Simulation summary

Formula; Symmetry; Case; Theory; Remark; Result; measured
NaYF4; -; (11-20) film, about 8 Å thick ({110} on the underlying cubic axes), with Tl for the outermost Y; GGA-PBE; -; electron affinity 4.13 eV; -
monoclinic K2PtS2; C2/m, #12; Fe on the Pt site, 1 in 7; GGA-PBE; -; "net spin moment of the cell 2 μB; largest spin moment on one atom 1.897 μB"; -
rhombohedral Al2NP; R3m, #160; (11-20) surface plane, 7.0 Å film; GGA-PBE; -; ionization potential 5.29 eV; -
orthorhombic TlI; -; -; rev-vdW-DF2; -; formation energy -0.86 eV per atom; formation enthalpy -123.8 kJ/mol (298 K)
tetragonal Co2NiSi6; I4/mmm, #139; (100) surface plane, 3.8 Å film; GGA-PBE; -; density of states within about 0.2 eV of the Fermi level 0.523 states/eV per atom; -
CuAl2-type Zr2Rh; -; Au on the Rh site, 1 in 8; r²SCAN; -; density of states within about 0.4 eV of the Fermi level 1.186 states/eV per atom; -
trigonal TiFeS2; P-3m1, #164; (10-10) surface plane, 8.7 Å film; GGA-PBE; -; "density of states within about 0.2 eV of the Fermi level 0.833 states/eV per atom; spin polarisation near the Fermi level -61.27 %; largest spin moment on one atom 2.563 μB"; -
orthorhombic FeCoB; Ima2, #46; under +1.5% of biaxial strain in the (001) plane ({100} on the underlying tetragonal axes); GGA-PBEsol; -; "lattice constant a 4.211 Å; lattice constant b 5.050 Å; lattice constant c 4.908 Å"; -
monoclinic Cu2Zn; C2/m, #12; (100) surface plane, 7.9 Å film; DFT-LDA; -; work function 4.51 eV; -
Hg2MnReO6; Fm-3m; -; HSE; not the ground state; calculated band gap 0.00 eV; -
delta′-NbN; -; (10-10) surface plane, 5.1 Å film; GGA-PBEsol; -; surface energy 2.49 J/m²; -
orthorhombic Ga3AlP4; Pmm2, #25; neutral P antisite on the Ga site (site 2 of 2), 32-atom cell; HSE06@PBE; -; "calculated widest gap near the Fermi level 1.043 eV; calculated gap between filled and empty levels 0.603 eV"; -
Ta3Mo2; Fmmm; (010) surface, 4.6 Å film; MACE-MPA-0 (machine-learned potential); -; surface energy 2.42 J/m²; -
trigonal K5NaSb2; P3m1, #156; -; r²SCAN; -; energy of mixing from Na3Sb and K3Sb in the P63/mmc structure 25.88 meV/atom; -
monoclinic Ga3AlAs2P2; Cm, #8; (010) surface plane, 7.9 Å film; r²SCAN; -; calculated band gap 1.45 eV; -
δ-TiN; -; (110) surface plane, 7.4 Å film; GGA-PBEsol; -; surface energy 3.03 J/m²; -
tetragonal Cr2AgTe4; I41/amd, #141; Bi on the Ag site, 1 in 4; GGA-PBEsol; -; "lattice constant a 8.089 Å; lattice constant c 11.41 Å; mean distance from the doped site to its 4 nearest neighbours 2.926 Å; change in volume per atom 4.044 %"; -
trigonal MgBe2N2; P-3m1, #164; -; GGA-PBEsol; -; volume 7.6 Å³ per atom; volume 7.70 Å³/atom (diffraction)
orthorhombic SnSiO4; Cmmm, #65; (010) surface plane, 9.6 Å film; PET-OMAD-S+D3(BJ) (machine-learned potential); -; surface energy 1.74 J/m²; -
monoclinic MgCd3S2Se2; Cm, #8; (010) surface plane, 6.3 Å film; GGA-PBE; -; ionization potential 5.84 eV; -
SrF2; -; (111) film, about 10 Å thick, with H for the outermost F; GGA-PBEsol; -; calculated band gap 4.35 eV; -
orthorhombic ZrVSi4; F222, #22; -; GGA-PBEsol; -; calculated band gap 0.00 eV; -
cubic NiH; Fm-3m, #225; (001) surface plane, 9.3 Å film; GGA-PBE; doubtful; density of states within about 0.2 eV of the Fermi level 0.540 states/eV per atom; -
monoclinic Sc4AlN5; C2/m, #12; neutral Sc vacancy (site 1 of 2), 30-atom cell, from the pure elements; r²SCAN; -; formation energy 9.88 eV; -